DFT results

Crystal	Space group	System	Method	Remark	Result	measured
intermetallic IrGa$_3$	Pnma, No. 62	-	DFT (r2SCAN)	-	crystal density 10.30 g/cm^3; atomisation energy per atom 4.31 eV per atom; Fermi-level density of states 0.29 per eV per atom	-
BiOF	Pbcm, No. 57	-	DFT (r2SCAN)	-	magnetic moment 0.00 μB per atom	-
intermetallic Li$_3$Pd	Fm$\bar{3}$m, No. 225	-	DFT (PBE)	-	atomic volume 14.7 Å³/atom	volume = 14.80 Å³/atom (diffraction)
HfOS	R3m	-	DFT (PBE)	-	atomic volume 21.3 Å³/atom	-
CsAg3Se2	C2/m	-	DD-RSH-CAM with spin-orbit coupling	-	theoretical bandgap energy 1.29 eV	-
MgOs2O6	P42/mnm	-	DFT (r2SCAN)	-	maximum local moment m$_{max}$ 1.03 μ_B; net magnetization 0.00 T; energy of the lowest non-ferromagnetic order relative to the ferromagnetic state -145 meV per magnetic atom	-
lutetium titanium germanide LuTiGe	P4/nmm, No. 129	-	DFT (r2SCAN)	-	atomic volume 19.9 Å³/atom	-
manganese rhenium fluoride MnReF$_6$	R$\bar{3}$, No. 148	-	r2SCAN+U	-	maximum local moment m$_{max}$ 4.25 μ_B; net magnetization 0.21 T	-
gold scandium chloride Au$_3$ScCl$_6$	R$\bar{3}$c, No. 167	-	r2SCAN+rVV10	-	theoretical bandgap energy 2.03 eV	-
SrGeB$_2$O$_6$	R$\bar{3}$, No. 148	-	hybrid DFT (HSE06)	-	atomic volume 10.8 Å³/atom	-
double perovskite MnNiBi$_2$O$_6$	P2$_1$/c, No. 14	-	r2SCAN+U	-	theoretical bandgap energy 1.10 eV	-
Rb2AgF4	Cmce	-	DFT (r2SCAN)	the magnetic order is undecided	maximum local moment m$_{max}$ 0.57 μ_B; net magnetization 0.09 T; energy of the lowest non-ferromagnetic order relative to the ferromagnetic state 0.0 meV per magnetic atom	-
intermetallic Mn$_5$FeGa$_2$	P$\bar{4}$m2, No. 115	-	r2SCAN+rVV10	-	atomic volume 12.9 Å³/atom	-
rubidium lanthanum fluoride RbLaF$_4$	I4$_1$/amd, No. 141	-	DFT (PBEsol)	-	theoretical direct gap E$_g$^dir 6.46 eV	-
YAl(BO3)2	R-3	-	DFT (r2SCAN)	-	atomic volume 9.7 Å³/atom	-
yttrium copper germanide Y$_2$CuGe$_6$	Amm2, No. 38	-	DFT (r2SCAN)	-	atomic volume 19.4 Å³/atom	-
neodymium telluride NdTe$_2$	I4/mmm, No. 139	-	DFT (PBE)	4f moments left out	magnetic moment 0.00 μB per atom	-
lithium manganese phosphide LiMnP	P4/nmm, No. 129	-	HSE06+D3	-	theoretical direct gap E$_g$^dir 1.85 eV; crystal density 3.21 g/cm^3	density = 3.05 g/cm³ (LiMnP type, measured density)
CsBrO$_4$	I4$_1$/amd, No. 141	compare: mixture	DFT-LDA	-	V$_0$ (LDA) 18.18 Å³/atom; E$_{form}$ calculated within the LDA -0.635 eV per atom	volume = 20.42 Å³/atom (diffraction)
molybdenum nitride MoN$_2$	P$\bar{6}$m2, No. 187	-	DFT (r2SCAN)	-	E$_f$ -0.40 eV per atom	-
Na$_2$S$_2$O$_6$	P2$_1$/c, No. 14	-	DFT (PBE)	-	atomic volume 13.8 Å³/atom	-
iron oxide Fe$_2$O$_3$	R$\bar{3}$, No. 148	-	DFT (r2SCAN)	-	maximum local moment m$_{max}$ 3.88 μ_B; net magnetization 1.11 T; energy of the lowest non-ferromagnetic order relative to the ferromagnetic state -248.4 meV per magnetic atom	Fe2O3 (R-3c): ordered moment = 4.22 μB (powder, for Fe, neutron diffraction); Fe2O3 (γ, maghemite, spinel, Fd-3m): saturation magnetisation = 0.503 T (298 K, approximate, bulk value)
Mo2Ni3P	P63/mmc	-	DFT (r2SCAN)	-	E$_f$ -0.32 eV per atom	-
Hf$_2$O$_5$H$_2$	P2$_1$/m, No. 11	-	hybrid DFT (HSE06)	-	theoretical bandgap energy 6.13 eV	-
palladium chloride PdCl$_2$	C2/c, No. 15	-	r2SCAN+rVV10	-	E$_f$ -0.68 eV per atom	PdCl2 (Pnnm): formation enthalpy = -189.9 kJ/mol (298 K)
sodium manganese chromium chloride NaMnCrCl$_6$	R3, No. 146	-	DFT (PBE)	-	crystal density 2.52 g/cm^3; signed distance to the hull of all other phases (positive above) 21 meV atom⁻¹; atomisation energy per atom 3.26 eV per atom	-
NiBrCl	Pmn2$_1$, No. 31	-	DFT (r2SCAN)	-	atomic volume 20.8 Å³/atom	-
lithium manganese chloride Li$_2$MnCl$_4$	Imma, No. 74	-	r2SCAN+U+rVV10	-	theoretical bandgap energy 4.25 eV	-
NaZn2InS4	R-3m	-	r2SCAN+rVV10	-	atomic volume 20.1 Å³/atom	-
NiMg$_4$SiH$_4$	C2/m, No. 12	-	DFT (r2SCAN)	-	E$_f$ -0.25 eV per atom	-
orthorhombic AgTaO3	Cmcm	-	hybrid DFT (HSE06)	-	theoretical direct gap E$_g$^dir 3.29 eV	-
thallium platinum sulfide TlPt$_2$S$_3$	P$\bar{3}$m1, No. 164	-	DD-r2SCANH with spin-orbit coupling	-	theoretical bandgap energy 1.08 eV	-